First-principles data

We ran PBEsol on BaScZn2Ge2 in P-3m1 and found that its V/N is 21.3 A^3/atom. When 10H-ZnS in P63mc (-1.5% biaxial strain in the (11-20) plane) is calculated with LDA, the V/N is 18.4 A^3/atom. Experimentally, unstrained ZnS (10-layer polytype, P63mc) has a volume of 19.76 Å³/atom (diffraction). We ran r2SCAN+rVV10 on LiScPb2O6 in R3 (+1.6% uniaxial strain along [11-20], other dimensions held) and found that its strain-induced change in total energy is 1.991 meV per atom and its uniaxial tensile stress (negative in compression) is 3.174 GPa. We ran HSE06 on ScSbFe2O6 in R3 (lattice parameters set to ScSbNi2O6 values) and found that its total magnetic moment per atom is 0.80 μB/atom. When ZrHf2W in P4/mmm is calculated with vdW-DF-cx, the V/N is 20.1 A^3/atom. We ran r2SCAN on MgNb2Rh3 in P4/mmm and found that its ρλ along the c-axis is 10.43 10⁻¹⁶ Ω m². When Ga4B2As3Sb3 in P3m1 (+0.5% biaxial strain parallel to (0001)) is calculated with rSCAN, the strain-induced change in total energy is 0.523 meV per atom and the mean biaxial stress (tension positive) is 0.746 GPa. When LiHTe in Ama2 is calculated with PET-OMAD-S (machine-learned potential) (remark: doubtful: it relaxed to a cell whose proportions differ from the given one's by over 8%), the formation energy is -0.39 eV per atom. We ran r2SCAN on RbAuC2 in P4/mmm and found that its lattice parameter along the a axis is 4.493 Å, its c is 5.192 Å, its theoretical density is 4.856 g cm⁻³, its ⟨dNN⟩ is 1.923 Å and its average nearest-neighbor distance around Rb (CN = 8) is 3.237 Å. We ran LDA on Hf3Mn2In in Cmmm and found that its calculated energy band gap is 0.00 eV. When NaH2N in P-421m is calculated with PET-OMat-S+D3(BJ) (machine-learned potential), the V/N is 9.5 A^3/atom. Experiment gives NaH2N (Fddd) a volume of 11.79 Å³/atom (diffraction). When CdPbSe2 in P4/mmm is calculated with SevenNet-0 (machine-learned potential) (remark: without LO-TO splitting), the highest optical phonon frequency at Γ is 103 cm^-1. We ran PBEsol on magnesite (MgCO3) in R-3c (-4.5% uniaxial strain along [1-100]) and found that its calculated Eg^dir is 5.479 eV. When InAl2P2As in I-4m2 (-3% biaxial strain in the (110) plane) is calculated with PBEsol, the V/N is 22.1 A^3/atom. When rutile WO2 in P42/mnm (-1% biaxial strain in the (100) plane) is calculated with r2SCAN, the density of states N(E) averaged over approximately EF ± 0.2 eV is 0.228 states/eV per atom, the direction-averaged Drude plasma frequency is 4.022 eV, the ρ0λ averaged over transport directions is 18.14 10⁻¹⁶ Ω m², the strain-induced change in total energy is 2.777 meV per atom and the mean biaxial stress (tension positive) is -4.079 GPa. When WRu4Al3 in I4/mmm ([100] axis strained uniaxially by -2.25%) is calculated with r2SCAN, the V/N is 13.5 A^3/atom. When CuAu4Sn in C2/m is calculated with PET-OMAD-S (machine-learned potential), the formation energy is -0.05 eV per atom. When Mg3ZnSTe3 in Pmm2 is calculated with PBEsol, the longitudinal wave speed cL in a polycrystal is 4.019 km/s, the transverse sound velocity vt of the polycrystalline aggregate is 1.961 km/s and the Debye temperature derived from elastic moduli is 213.4 K. When CsRbCdZnF6 in F-43m is calculated with AM05, the highest zone-center phonon frequency of the computed cell is 456.6 cm^-1 and the ΔE_mix vs. Fm-3m Rb2CdZnF6 and Fm-3m Cs2CdZnF6 is 1.842 meV per atom. When Al2AsBi in I-42d is calculated with PBEsol (remark: without LO-TO splitting), the highest optical phonon frequency at Γ is 348 cm^-1. We ran PBEsol on HfIr2In in I4/mmm (remark: without LO-TO splitting) and found that its highest optical phonon frequency at Γ is 188 cm^-1. When In4AlAs3Sb2 in Cm is calculated with HSE06, the calculated Eg^dir is 0.411 eV and the hole effective mass mh* harmonically averaged over directions is 0.078 m_0. We ran B3PW91 on Cs2B2ZrO6 in R-3m (remark: doubtful: it relaxed to a cell whose proportions differ from the given one's by over 8%) and found that its calculated energy band gap is 5.08 eV. We ran r2SCAN on IrCu2 in P-62m and found that its V/N is 12.9 A^3/atom. When Zn2GeSiSb2As2 in C2 is calculated with r2SCAN (remark: doubtful: the gap is so narrow that the bands may be inverted), the hole effective mass mh* harmonically averaged over directions is 0.105 m_0. We ran HSE06 on CuPt-ordered Ga0.5Al0.5As in R3m (-0.75% biaxial strain parallel to (0001)) and found that its calculated energy band gap is 1.84 eV. We ran mBEEF on MgGa3 in Pm-3m and found that its V/N is 17.8 A^3/atom. When Cu2InGaSeS3 in Cm is calculated with r2SCAN, the hole effective mass mh* harmonically averaged over directions is 0.303 m_0, the highest zone-center phonon frequency of the computed cell is 347.4 cm^-1 and the ΔE_mix vs. I-42m Cu2InGaS4 and I-42m Cu2InGaSe4 is 3.751 meV per atom. When BeZnPb2SbPAs2 in P1 is calculated with PBEsol, the calculated energy band gap is 0.00 eV. When moncheite (PtTe2) (applied [1-100]–[11-20] shear of +2.25%) is calculated with HSE06, the lowest q = 0 optical phonon frequency ν_opt (minus sign if imaginary) is 112.5 cm^-1. When Al4AsSb3 in P-4m2 is calculated with TPSS, the formation energy is -0.19 eV per atom. We ran r2SCAN on B2Al2N3As in Pmm2 (remark: without LO-TO splitting) and found that its highest optical phonon frequency at Γ is 922 cm^-1.